1. Ga2TaO5 [P1]: DFT (r2SCAN) energy of formation -2.4 eV per atom
2. orthorhombic CdTe [#61], (210)-oriented surface: r2SCAN+rVV10 surface energy 0.3 J/m²
3. triclinic RuTi₄Ge [#1]: DFT (r2SCAN) largest atomic moment 0.93 μB, magnetisation 0.00 T, size of the spin polarisation at Fermi level 0.00 %
4. tetragonal WRh₂O₆ [#136]: r2SCAN+rVV10 volume 11 Å³ per atom
5. orthorhombic Sr₅As₂O₂ [#55]: DFT (r2SCAN) net moment 0.0 μB per atom
6. orthorhombic MgGe₂Se₅ [#63]: r2SCAN+rVV10 net moment 0.0 μB per atom
7. tetragonal Al₂Fe₃ [#141]: DFT (r2SCAN) shear modulus 56 GPa, Young's modulus 148 GPa
8. NaNbO3 [Pbcm]: DFT (r2SCAN) volume 14 Å³ per atom [experimental value: NaNbO3 (Pmmn): volume 12.15 Å³/atom (diffraction)]